Calculated properties

When copper oxide (CuO) in P4/mbm is calculated with r2SCAN+U, the bulk modulus is 169 GPa. When chromium niobium oxide (CrNb2O3) in P4/mmm is calculated with DFT (r2SCAN), the bulk modulus is 242 GPa. When iron nitride (FeN) in P4_2/mmc is calculated with DFT (r2SCAN), the bulk modulus is 185 GPa. Measurements on FeN (P63/mmc) find a bulk modulus of 198 GPa (synchrotron powder XRD in a diamond anvil cell). We ran r2SCAN+rVV10 on mercury rhenium chloride (HgReCl6) in P-31c and found that its bulk modulus is 18 GPa. We ran DFT (r2SCAN) on the Co-Pd-Be compound CoPd7Be8 in Pm-3m and found that its bulk modulus is 187 GPa. When C15 TaV2 in Fd-3m is calculated with DFT (r2SCAN), the bulk modulus is 208 GPa. As measured, it has a bulk modulus of 194 GPa (resonant ultrasound spectroscopy). We ran DFT (r2SCAN) on Tl6Ba6Hf4IrTa7O36 in P-3m1 and found that its bulk modulus is 186 GPa. We ran r2SCAN+U on manganese fluoride (MnF3) in C2/c and found that its bulk modulus is 26 GPa. When SiO2 in P2 is calculated with r2SCAN+rVV10, the bulk modulus is 28 GPa. Measurements on SiO2 (amorphous, fused silica) find a bulk modulus of 36.6 GPa. We ran DFT (r2SCAN) on hafnium iron cobalt nitride (Hf3FeCo2N) in P4mm and found that its bulk modulus is 166 GPa. When LaCu7O12 in Im-3 is calculated with r2SCAN+U, the bulk modulus is 195 GPa. When barium copper nickel fluoride (BaCu2Ni2F12) in Pn-3 is calculated with r2SCAN+U, the bulk modulus is 50 GPa. When SrBiCdFeO6 in P2_1 is calculated with r2SCAN+U, the bulk modulus is 154 GPa. When barium manganese mercury arsenide (Ba3Mn4Hg2As4) in P-3m1 is calculated with DFT (r2SCAN), the bulk modulus is 46 GPa. When sodium magnesium scandium telluride (Na2MgSc2Te5) in P3m1 is calculated with DFT (r2SCAN), the bulk modulus is 35 GPa. When ReIrAl4 in F222 is calculated with DFT (r2SCAN), the bulk modulus is 196 GPa. When molybdenum manganese germanide (MoMnGe) in Pnma is calculated with DFT-PBEsol, the bulk modulus is 203 GPa. We ran DFT (r2SCAN) on the Co-Ni-Pd compound Co4Ni4Pd in I4/mmm and found that its bulk modulus is 211 GPa. We ran r2SCAN+D4 on GeSb4Te4 in P-3m1 and found that its bulk modulus is 33 GPa. We ran DFT (r2SCAN) on the Sc-Ru-Al compound Sc2RuAl in Fm-3m and found that its bulk modulus is 118 GPa. When Sr2HfVC2N2 in P63/mmc is calculated with DFT (r2SCAN), the bulk modulus is 151 GPa. We ran DFT (r2SCAN) on Sc2CBr2 in P-3m1 and found that its bulk modulus is 34 GPa. When the Sc-Co-Rh-Sn compound ScCoRhSn in F-43m is calculated with DFT (r2SCAN), the bulk modulus is 147 GPa. We ran DFT (r2SCAN) on calcium scandium oxide (CaSc2O4) in Pnma and found that its bulk modulus is 158 GPa. We ran r2SCAN+rVV10 on MgHg4Se5 in I-4m2 and found that its bulk modulus is 50 GPa. We ran DFT (r2SCAN) on Mg2Be2ON2 in R-3m and found that its bulk modulus is 187 GPa. We ran r2SCAN+U on bismuth vanadium oxide (BiV2O5) in P2_1/c and found that its bulk modulus is 133 GPa. We ran DFT (r2SCAN) on LiBe4In4Al5Si6N20 in Pc and found that its bulk modulus is 197 GPa. We ran r2SCAN+U on copper magnesium oxide (CuMgO2) in C2/m and found that its bulk modulus is 153 GPa. We ran DFT (r2SCAN) on manganese palladium hydride (MnPd4H) in Amm2 and found that its bulk modulus is 165 GPa. When the Sc-Co-Pd-In compound Sc3Co4Pd2In3 in I4/mmm is calculated with DFT (r2SCAN), the bulk modulus is 115 GPa. When CaLaNiFeO6 in Pc is calculated with r2SCAN+U, the bulk modulus is 165 GPa.